Simulation summary

HSE06@PBE predicts that KNa2S3 (No. 38) (+2.25% strain along [100], no Poisson relaxation) has a computed smallest valence-to-conduction band gap at the same k-point of 2.668 eV.

PET-OMat-S (machine-learned potential) gives GePt2Si (No. 11) a V/N of 16.1 Å³/atom.

PET-OMAD-S (machine-learned potential) gives Cd3STe5Zn3 (No. 8) (-1% (001) biaxial strain) an elastic strain energy of 1.657 meV/atom and an average in-plane stress (tensile positive) of -0.904 GPa.

PBE gives CuMnRbS2 (No. 119) ((001) biaxial strain, ε∥ = -4.5%, ε⊥ = 0) (remark: doubtful: the gap is so narrow that the bands may be inverted) an electron effective mass m* of 1.82 m0.

PBE predicts that Al3P2As (P3m1) (+1% uniaxial strain along [0001]) has an a-axis length of 3.930 Å, a c-axis length of 19.61 Å, a volumetric mass density of 2.758 g/cm3, a nearest-neighbor distance averaged over all atoms of 2.414 Å, a minimum first-shell distance around P of 2.403 Å and a longest P bond length in the first coordination shell of 2.410 Å.

revPBE+D3(BJ) predicts that orthorhombic AgCl2Cs has an electron effective mass m* of 0.41 m0.

r2SCAN gives Nb2Ru2TaW (No. 99) (+1.5% (110) biaxial strain) a relative change in the (110) interplanar spacing of -1.538 %.

revPBE+D3 gives GaSBr (Pmmn) a Voigt–Reuss–Hill shear modulus of 23.21 GPa, a VRH-averaged elastic modulus E of 55.46 GPa and a Poisson's ratio (Voigt–Reuss–Hill average) of 0.195.

GW (G0W0@PBE) predicts that WSSe (P-6m2) (-1% biaxial strain in the (0001) plane) (remark: doubtful) has a computed energy band gap of 1.30 eV. Experiment gives WSSe (P3m1) an optical gap of 1.84 eV (film, 1 layer, photoluminescence band centre).

rev-vdW-DF2 gives α-tin selenide (No. 62) (-0.8% (100) biaxial strain) a longest Sn bond length in the first coordination shell of 2.822 Å and a relative change in the (100) interplanar spacing of 0.352 %.

r2SCAN predicts that AlN4ScY2 (No. 8) has a computed smallest valence-to-conduction band gap at the same k-point of 1.612 eV.

PBEsol gives C2Co6MgTi (No. 123) (-2% uniaxial strain parallel to [100]) (remark: doubtful) an elastic strain energy of 5.368 meV/atom.

LDA predicts that HgPbS2 (No. 160) has a ΔHf of -0.26 eV/atom.

GW (G0W0@PBE) predicts that magnesium oxide (under 10 GPa) has a computed smallest valence-to-conduction band gap at the same k-point of 7.873 eV. Experimentally, MgO (Fm-3m) at ambient pressure has a band gap of 7.7 eV (direct, optical).

PBEsol gives Rb2ZnNiCl6 (P-3m1) a V/N of 24.5 Å³/atom.

HSE06@PBE gives AlBNP (No. 187) (-1% uniaxial strain parallel to [11-20]) a computed smallest valence-to-conduction band gap at the same k-point of 0.782 eV.